Simulation summary

HfNb3C4 in Pm-3m
functional: r²SCAN
volume per atom: 11.5 Å3/atom

Al4CO4 in Cmc21, -0.5% biaxial strain in the (001) plane
functional: DFT-LDA
volume per atom: 12.0 Å3/atom
experiment: unstrained Al4CO4 (Cmc21): volume 12.46 Å³/atom (diffraction)

MgCuO2 in Cmme, -3% uniaxial strain along [010]
functional: r²SCAN
lattice constant a: 6.106 Å
b-axis length: 7.977 Å
lattice constant c: 3.061 Å
theoretical density: 5.339 g cm⁻³
average nearest-neighbor distance ⟨dNN⟩: 1.977 Å
shortest bond length from Cu to its first coordination sphere: 1.947 Å

HfRhPtSi in I-4m2, on the lattice of HfRhPtAl
functional: optB86b-vdW
computed band-gap energy: 0.00 eV

CaIn2Se4 in I422
functional: r²SCAN
lattice constant a: 7.657 Å
lattice constant c: 6.685 Å
theoretical density: 4.963 g cm⁻³
average nearest-neighbor distance ⟨dNN⟩: 2.699 Å

In5Ga2Sb7 in I-4m2
functional: r²SCAN
ΔHf: -0.23 eV atom⁻¹

TaRu3Al2 in P4/mmm
functional: PET-MAD-S 1.6 (machine-learned potential)
lowest q = 0 optical phonon frequency ν_opt (minus sign if imaginary): 100.4 1/cm

MoSi2C3 in I-4m2
functional: GGA-PBEsol
remark: without LO-TO splitting
highest Γ-point phonon frequency: 782 1/cm

CdTiBr6 in R-3
functional: GGA-PBEsol
compression modulus: 25 GPa

CdZn3Se4 in Amm2
functional: GW (G0W0 from r2SCAN)
computed direct gap Eg,dir: 2.324 eV
experiment: CdZn3Se4 (alloy, F-43m): band gap 2.46 eV (film, 15 K, photoluminescence)

HfZr3CN2 in Imm2
functional: GGA-PBEsol
lowest q = 0 optical phonon frequency ν_opt (minus sign if imaginary): 161.9 1/cm
electron-phonon coupling parameter: 0.697
mean free path le of conduction electrons at 300 K: 3.125 nm

Sr2ScBiO6 in I4/m
functional: HISS+SOC
computed band-gap energy: 4.54 eV